Computed values

Calculations on ThPd2H2 (space group P6/mmm) with GGA-PBEsol yield an average volume per atom of 13.2 Å³/atom.
Calculations on Bi$_{2}$RuFeO$_{6}$ (space group R3) with MACE-MPA-0 (machine-learned potential) yield an average volume per atom of 13.0 Å³/atom.
Calculations on Na$_{7}$LiB$_{4}$O$_{10}$ (space group P1) ((001) biaxial strain, ε = +2%) with GGA-PBE yield an average volume per atom of 11.8 Å³/atom.
Calculations on cadmoselite (cadmium selenide) with LDA yield an average volume per atom of 27.3 Å³/atom. Measurements on it find a volume of 28.05 Å³/atom (diffraction).
With PET-OMAD-S (machine-learned potential), we obtain for InGa2Al2As5 (space group Cm) (+1% uniaxial strain along [010]) an average volume per atom of 23.9 Å³/atom.
Calculations on In$_{2}$ZrN$_{2}$S$_{2}$ (space group P$\bar{6}$m2) with MACE-MPA-0 (machine-learned potential) yield an average volume per atom of 18.4 Å³/atom.
With PET-MAD-S 1.6 (machine-learned potential), we obtain for TiC (titanium carbide) (space group P6$_{3}$/mmc) an average volume per atom of 12.2 Å³/atom. Experiment gives TiC (Fm-3m) a volume of 10.13 Å³/atom (diffraction).
With optB88-vdW, we obtain for InTe (indium monotelluride) (space group C2/m) an average volume per atom of 34.0 Å³/atom. Experiment gives InTe (Fm-3m) a volume of 29.22 Å³/atom (diffraction).
With GGA-PBEsol, we obtain for Pb$_{2}$ZrRuO$_{6}$ (space group R3m) (under 8 GPa) an average volume per atom of 12.6 Å³/atom.
With RPBE, we obtain for ordered Ga$_{0.75}$Al$_{0.25}$N (space group P3m1) an average volume per atom of 11.8 Å³/atom.
Calculations on ScMg$_{2}$Se$_{3}$F (space group P$\bar{6}$m2) with GGA-PBEsol yield an average volume per atom of 18.1 Å³/atom.
Calculations on InBAs$_{2}$ (space group R3m) with r²SCAN yield an average volume per atom of 20.8 Å³/atom.